At the rigid-ion Morse (force field) level, BST 50/50 (P4/mmm) (+6.75% shear strain between [110] and [001]) shows an elastic strain energy of 22.54 meV/atom and a shear component of the stress tensor of 8.632 GPa. When Bi2O2Se (I4/mmm) at ambient pressure is measured, the electron mass is 0.37 m_e (along c). At the DFT-PBE level, bismuth oxyselenide (I4/mmm) (at 1.5 GPa) shows an electron effective mass m* of 0.16 m0. According to PET-OMat-S (machine-learned potential), WZrGe$_{2}$ (Immm) has a mean atomic volume of 17.7 Å³/atom. According to hybrid DFT (HSE06), ilmenite-type manganese metagermanate (-2.4% uniaxial strain along [0001]) has a calculated energy band gap of 3.44 eV. According to DFT-PBE, cubic hafnium dioxide (Fm$\bar{3}$m) has an energy relative to the P21/c phase of 82.24 meV/atom. According to PET-OMAD-S+D3(BJ) (machine-learned potential), ZnCd$_{3}$Se$_{4}$ (Pc) has an arithmetic mean of the Voigt and Reuss shear moduli of 16.09 GPa, a Hill-averaged Young's modulus of 44.19 GPa, a highest phonon frequency at q = 0 for the cell used in the calculation of 220.9 cm^-1, an energy per atom referenced to the P21 atomic arrangement of 2.615 meV/atom, a polycrystalline Poisson's ratio ν (Hill average) of 0.373 and a polycrystalline longitudinal elastic wave velocity v$_{l}$ of 3.704 km/s. According to DFT-PBE, B20 cobalt monosilicide has a lowest optical-branch frequency at the BZ center (negative for an imaginary mode) of 187.8 cm^-1. At the DFT (r2SCAN) level, YKS$_{2}$ (R$\bar{3}$m) (+1.5% uniaxial strain along [11-20], other dimensions held) (remark: doubtful) shows an electron effective mass m* of 0.59 m0. According to GFN1-xTB (tight binding), SnSiGe$_{2}$ (P$\bar{4}$m2) (+3.6% uniaxial strain along [001]) has a mean atomic volume of 25.7 Å³/atom. According to DFT-PBEsol, Al$_{2}$GaInO$_{6}$ (R3) (-1.2% biaxial strain in the (10-10) plane) (remark: doubtful) has a hole effective mass m$_{h}$* harmonically averaged over directions of 1.736 m0. When unstrained GaAs (F-43m) is measured, the highest zone-centre phonon is 267.5 cm⁻¹ (zone-centre TO phonon). According to PBE+D3, cubic gallium(III) arsenide (+3% shear strain between [110] and [001]) (remark: without LO-TO splitting) has a highest-frequency Γ mode without LO–TO splitting of 267 cm^-1. According to SevenNet-l3i5 (machine-learned potential), ZrCdCu$_{2}$Se$_{4}$ (I$\bar{4}$2m) has a mean atomic volume of 25.4 Å³/atom. According to BLYP, ZrHf$_{3}$O$_{8}$ (Amm2) (+3% uniaxial strain along [001], other dimensions held) has an elastic strain energy of 6.623 meV/atom and a σ (uniaxial, tension positive) of 5.535 GPa. According to DFT-PBEsol, TiPbBa$_{2}$O$_{6}$ (Fm$\bar{3}$m) has an electron effective mass m* of 0.37 m0. According to DFT-PBEsol, Sc2V2NiCu (P4/mmm) (on the lattice of Sc2V2NiAg) has an electronic density of states near the Fermi level (within about 0.2 eV) of 1.000 states/eV per atom. According to DFT-PBEsol, Al$_{2}$CoZr$_{6}$ (P$\bar{6}$2m) (+3% uniaxial strain along [11-20]) has an elastic strain energy of 8.003 meV/atom and a σ (uniaxial, tension positive) of 4.352 GPa. At the DFT-PBEsol level, NiPtTi$_{2}$Si$_{2}$ (P2$_{1}$/m) (+3.38% shear strain between [100] and [010]) shows an elastic strain energy of 6.412 meV/atom and a shear component of the stress tensor of 4.396 GPa. At the MACE-MPA-0 (machine-learned potential) level, Al$_{2}$GaScN$_{4}$ (P3m1) (P3m1 order with 40% unlike pairs) shows a mean atomic volume of 11.8 Å³/atom. According to PET-OMAD-S+D3(BJ) (machine-learned potential), SnGeSb$_{4}$Te$_{8}$ (Cm) (-0.5% biaxial strain in the (100) plane) has a mean atomic volume of 28.8 Å³/atom. According to SevenNet-l3i5 (machine-learned potential), Hf2Zr3O10 (C2/m) has an arithmetic mean of the Voigt and Reuss shear moduli of 98.64 GPa, a Hill-averaged Young's modulus of 260.1 GPa, a polycrystalline Poisson's ratio ν (Hill average) of 0.318, a polycrystalline longitudinal elastic wave velocity v$_{l}$ of 6.877 km/s, an aggregate shear-wave velocity V$_{S}$ of 3.551 km/s and a Debye temperature Θ$_{D}$ from the average sound velocity of 529.2 K. Experiment gives Mg2Pb (Fm-3m) a hole mass of 0.35 m_e. At the DFT (r2SCAN) level, Mg2Pb (Fm-3m) (remark: doubtful: the gap is so narrow that the bands may be inverted) shows a hole effective mass m$_{h}$* harmonically averaged over directions of 0.086 m0. According to GFN1-xTB (tight binding), Ga$_{3}$SbN$_{4}$ (Amm2) (remark: doubtful: it relaxed to a cell whose proportions differ from the given one's by over 8%) has a B$_{0}$ of 95 GPa. At the DFT (LDA) level, Ni$_{2}$PtCo$_{2}$Fe$_{5}$ (P4mm) (remark: doubtful: it includes the strain energy of another functional's geometry) shows an E$_{form}$ of 0.06 eV/atom. At the GLLB-SC level, HgZn$_{7}$S$_{8}$ (P3m1) shows an electron effective mass m* of 0.19 m0.